1. cubic TiPtCuAl (No. 216): BLYP density of states within about 0.2 eV of the Fermi level 0.471 states/eV per atom, mean Fermi velocity 2.783 10⁵ m/s
2. tetragonal SrAuCuSi2 (No. 119), +1.6% axial strain in the [001] direction: DFT-HSE06 lowest optical phonon at the zone centre (negative if imaginary) 77.15 cm⁻¹
3. cubic Mg2NiAg (No. 225): DFT-PBEsol formation energy -0.14 eV/atom
4. tetragonal Al3P2As (No. 119): DFT-PBEsol calculated band gap 1.35 eV
5. rhombohedral KNa2Au3BiSb (No. 160): SOGGA elastic constant C44 20.47 GPa, Poisson's ratio (Hill average) 0.271, longitudinal speed of sound in a polycrystal 2.557 km/s, transverse speed of sound in a polycrystal 1.434 km/s, elastic Debye temperature 161.5 K
6. trigonal KYS2 (No. 164): DFT-r2SCAN volume 26.3 Å³/atom; vs observed: KYS2 (R-3m): volume = 25.54 Å³/atom (293 K, diffraction)
7. tetragonal W3Si4 (No. 139): DFT-PBEsol bulk modulus 246 GPa
8. MgAgGaTe3 (Cm): HLE16 (remark: doubtful) mean electronic relative permittivity 6.370, long-wavelength refractive index (mean over directions) 2.524
9. orthorhombic Ti2VSi6 (No. 21): LAK (remark: doubtful: it includes the strain energy of another functional's geometry) formation energy -0.39 eV/atom
10. Fr3CsBr4Cl4 (Amm2): DFT-r2SCAN mean electronic relative permittivity 3.068, long-wavelength refractive index (mean over directions) 1.752
11. orthorhombic ordered Hf0.5Ti0.5Nb4 (No. 65), (010) in-plane biaxial strain of +1.5%: DFT-PBEsol (remark: doubtful) energy relative to the unstrained cell 2.900 meV/atom
12. tetragonal Ti3RuPd4 (No. 123): DFT-r2SCAN lattice constant a 3.180 Å, lattice constant c 11.89 Å, density 9.262 g/cm³, mean distance to the nearest neighbour 2.637 Å
13. orthorhombic NbPd3 (No. 69): HSEsol volume 14.7 Å³/atom; vs observed: NbPd3 (I4/mmm): volume = 15.01 Å³/atom (diffraction)
14. Ca2PdNiZn (Imm2), +1.5% biaxial strain in the (001) plane: DFT-HSE06 density of states within about 0.2 eV of the Fermi level 0.353 states/eV per atom, energy relative to the unstrained cell 2.711 meV/atom, mean in-plane stress, positive in tension 1.341 GPa
15. Ba2Tl2O5 (Ima2), +2.4% biaxial strain in the (001) plane, other dimensions held: B1WC calculated band gap 0.00 eV
16. ZnPbSn2Te4 (P2/m): DFT-HSE06 calculated band gap 0.00 eV
17. Sr2NCl (P63/mmc), on the lattice of Ca2NCl: evGW@r2SCAN calculated band gap 3.06 eV
18. rhombohedral Ba3Lu4O9 (No. 155), +2% equibiaxial strain in (0001), other strain components zero: DFT-r2SCAN (remark: doubtful: two programs disagree under PBEsol) energy relative to the unstrained cell 11.34 meV/atom
19. LaCo2Ge2 (I4/mmm): DFT-PBEsol density of states within about 0.2 eV of the Fermi level 0.888 states/eV per atom
20. rhombohedral Pb3Sn2SeTe4 (No. 166), (11-20) in-plane biaxial strain of +1.6%: DFT-PBEsol lowest optical phonon at the zone centre (negative if imaginary) 12.69 cm⁻¹
21. hexagonal Zr3Ti3Ge2As (No. 189), (0001) in-plane biaxial strain of -1%: PET-MAD-S 1.6 (machine-learned potential) lowest optical phonon at the zone centre (negative if imaginary) 126.0 cm⁻¹
22. rhombohedral ordered AlSb0.625As0.375 (No. 146): AM05 formation energy -0.07 eV/atom
23. B4N2PAs (Pmm2): DFT-HSE06 mean electron effective mass 0.30 m_e
24. monoclinic In4BAs3Sb2 (No. 8): DFT-r2SCAN lattice constant a 14.13 Å, lattice constant b 4.231 Å, lattice constant c 10.43 Å, density 5.692 g/cm³, mean distance to the nearest neighbour 2.471 Å, β of the conventional cell 118.6 °